DFT results

At the DFT-r2SCAN level, MgPd4Ag4 (I4/mmm) (+3% biaxial strain in the (110) plane, other dimensions held) shows an average nearest-neighbour interatomic distance of 2.832 Å, a minimum distance from Ag to its nearest neighbors of 2.829 Å and a longest Ag bond length in the first coordination shell of 2.949 Å.
According to DFT-r2SCAN, Cd2Sn2ZnSe5 (R3m) (under 4.5 GPa) has a DOS within ~0.2 eV of E_F of 0.081 states/eV per atom.
At the r2SCAN+D3(BJ) level, WMoS4 (Cmm2) shows a computed band gap of 1.05 eV. Measurements on WMoS4 (alloy, P63/mmc) find a band gap of 1.4 eV (photoluminescence at ambient conditions).
At the GFN1-xTB (tight binding) level, AgCu2I4 (P-42m) shows a DOS within ~0.2 eV of E_F of 1.190 states/eV per atom, a Hill-averaged shear modulus G_H of 8.68 GPa, a Young's modulus E in the Hill approximation of 22.90 GPa, an elastic constant C11 of 30.99 GPa, an elastic constant C12 of 18.97 GPa and an elastic constant C13 of 16.49 GPa.
At the DFT-r2SCAN level, Sc2MnCdC (P4/mmm) (on the lattice of Sc2MnAuC) shows a spin polarisation near the Fermi level of -6.81 % and a maximum spin magnetic moment on a single atom of 3.154 μ_B.
At the DFT-r2SCAN level, Rh3AgCu2Al2 (Pmmm) shows a computed band gap of 0.00 eV.
At the HSE06+D3(BJ) level, 1T-PtSe2 (under +1.8% shear between [1-100] and [11-20]) shows a computed band gap of 0.00 eV. As measured, PtSe2 (1T, P-3m1) has a band gap of 0.62 eV (film, bilayer, scanning tunneling spectroscopy).
According to PBEsol+DMFT, Fe7Ge (Fm-3m) has a long-time d-shell moment in the paramagnet (maximum over sites) of 1.645 μ_B, a largest instantaneous d-shell moment m_inst of 2.342 μ_B and a quasiparticle mass enhancement 1/Z of 4.126.
At the DFT (LDA) level, C10H22MgN4O16P4 (P-1) (under 4 GPa) shows a m_h* (harmonic average over directions) of 3.122 mₑ.
At the r2SCAN0 level, In4Ga3AlSb8 (P-4m2) shows a computed band gap of 1.24 eV.
According to SCAN, Sn6S2PoTe3 (C2/m) (+2.25% [010] uniaxial strain) (remark: doubtful) has a refractive index n (λ = 589 nm) of 3.862.
At the DD-RSH-CAM level, CuC2N3 (Cmcm) (under +2.4% shear between [001] and [100]) shows an E_onset (α = 10 μm⁻¹) of 5.106 eV, a spectral reflectance at 589 nm of 10.73 %, a refractive index n (λ = 589 nm) of 1.974, an extinction coefficient k at 589 nm of 0.000, a refractive index n (λ = 193 nm) of 2.195 and an extinction coefficient k at 193 nm of 0.958.
According to DFT-HSE06, X2-Sc2SiO5 has a computed E_g (direct) of 6.407 eV.
At the PET-MAD-S 1.6 (machine-learned potential) level, U2Ta (P6/mmm) shows a V/N of 19.2 A^3/atom.
At the DFT (LDA) level, NbInF3 (Pm-3m) shows a lowest Γ-point phonon frequency excluding acoustic modes (imaginary reported as negative) of -43.32 cm^-1.
At the DFT-HSE06 level, KZn2I5 (C2) shows an E_form of -1.03 eV per atom.